Simulation summary

We ran AM05 on BaMn2P2 [I4/mmm] and found that its formation energy is -0.81 eV/atom. We ran revPBE on Pd2Al [Pnma] and found that its lattice constant a is 5.506 Å, its lattice constant b is 4.128 Å and its lattice constant c is 7.903 Å. We ran r²SCAN+rVV10 on thorium sesquisulfide [Pnma] and found that its calculated band gap is 0.00 eV. When W10O29 [P2/m] is calculated with r²SCAN0, the volume is 13.5 Å³/atom. Measurements on it find a volume of 13.67 Å³/atom (diffraction). We ran HSE06 on andradite (Ca3Fe2Si3O12) and found that its spin moment of Fe is 4.10 μB. When wurtzite-stannite Cu2MgSiS4 (r2SCAN-optimized structure) is calculated with DD-r²SCANH with spin-orbit coupling, the calculated least direct gap is 3.43 eV. Measurements on it find a band gap of 3.2 eV (powder, UV/Vis/NIR diffuse reflectance). We ran revPBE+D3 on potassium magnesium carbonate [R-3m] and found that its isotropic shear modulus is 25.7 GPa, its isotropic Young's modulus is 66.8 GPa, its isotropic Poisson's ratio is 0.299, its elastic constant C11 is 160 GPa, its elastic constant C12 is 49.8 GPa and its elastic constant C13 is 24.2 GPa. We ran PBE0 on rock-salt TmTe [Fm-3m] (4f electrons in the valence) (remark: in its own antiferromagnetic order) and found that its net magnetic moment is 0.00 μB/atom. We ran PET-OMATPES (a learned potential that was trained on r²SCAN), at its own relaxed structure and not DFT's on L12 YPt3 [Pm-3m] and found that its formation energy is -1.07 eV/atom. In the lab, it shows a formation enthalpy of -348 kJ/mol (give or take 0.021, by direct synthesis calorimetry). We ran RPBE on AgTaO3 [R3c] and found that its volume is 12.9 Å³/atom. As measured, AgTaO3 (R3c) has a volume of 12.10 Å³/atom (diffraction). When spinel ZnCr2S4 [Fd-3m] is calculated with RPBE, the volume is 18.6 Å³/atom. In experiments on it, the volume is 17.72 Å³/atom (diffraction). When antimony trifluoride [Ama2] is calculated with PBEsol, the lattice constant a is 7.031 Å, the lattice constant b is 7.436 Å and the lattice constant c is 4.983 Å. Experiment gives it a = 7.26, b = 7.46, c = 4.95 Å (single crystal, single-crystal diffraction, on the paper's own axes). We ran PBE+D3 on SrSn2Se4 [Fdd2] (remark: it relaxed far from the starting structure) and found that its volume is 29.1 Å³/atom. In experiments on it, the volume is 28.99 Å³/atom (293 K, diffraction). When WB4 [P63/mmc] is calculated with vdW-DF2, the formation energy is -0.13 eV/atom. We ran r²SCAN on thallium selenoiodide [P4/mnc] and found that its lattice constant a is 9.340 Å and its lattice constant c is 9.844 Å. When Tl6SeI4 (P4/mnc) is measured, a = 9.18, c = 9.68 Å. When A15 V3Ge is calculated with rev-vdW-DF2, the net magnetic moment is 0.00 μB/atom. We ran PBE on NaSc(SeO3)2 [Pnma] and found that its lattice constant b is 5.561 Å and its lattice constant c is 8.327 Å. Experimentally, it has a = 12.807, b = 5.465, c = 8.141 Å (298 K, diffraction, on the paper's own axes). We ran r²SCAN on BiVO2(SeO3)2 [P21/c] and found that its volume is 13.9 Å³/atom. In the lab, it shows a volume of 13.71 Å³/atom (293 K, diffraction). We ran revPBE+D3 on AlB2-type TaB2 [P6/mmm] and found that its isotropic shear modulus is 223 GPa, its isotropic Young's modulus is 544 GPa, its isotropic Poisson's ratio is 0.221, its elastic constant C11 is 651 GPa, its elastic constant C12 is 142 GPa and its elastic constant C13 is 219 GPa. Experimentally, it has a shear modulus of 228 GPa (powder) and a Young's modulus of 551 GPa. When Cs2Ba3(P2O7)2 [P212121] (on the r2SCAN structure) is calculated with DD-r²SCANH with r²SCAN's spin-orbit coupling, the calculated band gap is 8.84 eV. When Sr2Nb2O7 [Cmc21] is calculated with revPBE+D3, the static dielectric constant is 53.0. Experimentally, Sr2Nb2O7 (Cmc21) has a static permittivity of 42 (at 100 kHz). When rutile manganese(II) fluoride (geometry: r2SCAN+U) is calculated with HSE06, the calculated least direct gap is 4.84 eV. In the lab, it shows a band gap of 9.0 eV (rutile). We ran BLYP on Tl3AsS4 [Pnma] (remark: it relaxed far from the starting structure) and found that its lattice constant a is 10.165 Å, its lattice constant b is 11.786 Å and its lattice constant c is 9.610 Å. Experiment gives it a = 8.894, b = 10.855, c = 9.079 Å (diffraction, on the paper's own axes). When filled skutterudite CeFe4P12 is calculated with revPBE, the bulk modulus is 154 GPa. In the lab, it shows a bulk modulus of 162 GPa (filled skutterudite, high-pressure X-ray diffraction). When HoPO4 [I41/amd] is calculated with RPBE, the formation energy is -2.84 eV/atom. Experimentally, HoPO4 (I41/amd) has a formation enthalpy of -1972 kJ/mol (powder, 298.15 K, oxide-melt solution calorimetry). When layered perovskite distrontium ruthenate is calculated with rVV10, the spin moment of Ru is 0.57 μB. We ran BLYP on Gd5Si3 [P63/mcm] and found that its net magnetic moment is 4.52 μB/atom. When Cu3CdTi4O12 [Im-3] is calculated with r²SCAN0 (remark: in its own antiferromagnetic order), the net magnetic moment is 0.00 μB/atom. We ran vdW-DF2 on ulexite (NaCaB5O6(OH)6·5H2O) and found that its elastic constant C33 is 62.0 GPa, its elastic constant C44 is 17.7 GPa and its elastic constant C66 is 12.6 GPa. We ran an optimally tuned hybrid on CsErZnSe3 [Cmcm] (structure from r2SCAN with the rVV10 vdW correction) (remark: 4f levels left out) and found that its calculated least direct gap is 3.89 eV. In the lab, it shows an optical gap of 2.56 eV (for the face normal to the 10.9 Å axis, at an unstated temperature, by optical absorption, on a single crystal). We ran r²SCAN on Ni3Sn4 [C2/m] and found that its isotropic shear modulus is 55.2 GPa, its isotropic Young's modulus is 142 GPa, its elastic constant C12 is 71.2 GPa, its elastic constant C13 is 70.8 GPa, its elastic constant C33 is 185 GPa and its elastic constant C44 is 68.0 GPa. When it is measured, the shear modulus is 50 GPa (293 K, from Young's modulus and Poisson's ratio measured in compression) and the Young's modulus is 133.3 GPa (monoclinic). We ran PBE0 on ruthenium dioxide [P42/mnm] and found that its lattice constant a is 4.497 Å and its lattice constant c is 3.098 Å. As measured, it has a = 4.51, c = 3.11 Å (tetragonal).